Calculated properties

| compound | space group | case | method | remark | result | experiment |
|---|---|---|---|---|---|---|
| MoPt2Se5Te | Cm, monoclinic | - | r²SCAN+rVV10 | - | calculated energy band gap 0.17 eV | - |
| SrMn2F6 | P-31m, trigonal | - | PBEsol | - | bulk modulus B 67 GPa | - |
| Ge5SSe2Te2 | R-3m | at 4 GPa | MACE-MPA-0 (machine-learned potential) | - | atomic volume 22.4 Å3/atom | - |
| TaNb2Al12 | Cm, monoclinic | - | PET-OMat-S (machine-learned potential) | - | lowest zone-center optical phonon frequency (negative if imaginary) 62.71 cm-1 | - |
| post-perovskite magnesium metagermanate | Cmcm, orthorhombic | +2% biaxial strain in the (100) plane | rigid-ion Morse (force field) | - | total energy per atom referenced to zero strain 9.065 meV/atom; ⟨σ∥⟩ (tension positive) 7.393 GPa | - |
| Rb2PtF6 | P-3m1 | - | PBEsol | doubtful | electron band mass 3.37 mₑ | - |
| zircon-type lutetium(III) phosphate | - | - | N12 | - | median of the optical transition energies 11.72 eV | - |
| C6H6N2OS2 | P21, monoclinic | - | rVV10 | - | atomic volume 11.2 Å3/atom | volume 11.79 Å³/atom (203 K, diffraction) |
| Fe8Ag | I4/mmm | - | PBEsol | - | atomic volume 11.8 Å3/atom | - |
| CdZn2HgSe3Te | Cc, monoclinic | - | PET-OMat-S (machine-learned potential) | - | arithmetic mean of the Voigt and Reuss shear moduli 18.72 GPa; polycrystalline Young's modulus (Hill) 49.30 GPa; max. Γ phonon freq. (computed cell) 189.2 cm-1; ΔE relative to the Cm ordered structure (67% unlike pairs) 7.586 meV/atom; Poisson's ratio (Voigt–Reuss–Hill average) 0.317; polycrystalline P-wave velocity 3.437 km/s | - |
| BeCd3Te4 | P-4m2, tetragonal | - | PBEsol | - | ΔEf -0.33 eV atom⁻¹ | - |
| ThSi2-type yttrium disilicide | I41/amd, tetragonal | -0.5% biaxial strain in the (110) plane | MN12-SX | - | mean density of states in a window of roughly ±0.2 eV centred on EF 0.326 states/eV per atom | - |
| chalcopyrite magnesium silicon nitride | I-42d, tetragonal | -2.4% biaxial strain in the (001) plane | PET-OMAD-S (machine-learned potential) | - | total energy per atom referenced to zero strain 6.560 meV/atom; ⟨σ∥⟩ (tension positive) -4.228 GPa | - |
| Co3In2 | P4/mmm, tetragonal | - | r2SCAN | doubtful: two programs disagree under PBEsol | theoretical density 9.412 g/cc | - |
| Cs4HgP2 | R-3m, rhombohedral | - | r2SCAN | - | theoretical density 4.152 g/cc; average nearest-neighbor distance 3.095 Å; unit-cell edge length a 6.223 Å; lattice constant c 28.41 Å; average distance from the Cs site to the atoms in its nearest-neighbour shell 3.981 Å | - |
| GdPd2Si2 | I4/mmm | -4.5% uniaxial strain along [001], other dimensions held | HSE06 | - | magnetization M 1.41 μ_B/atom | - |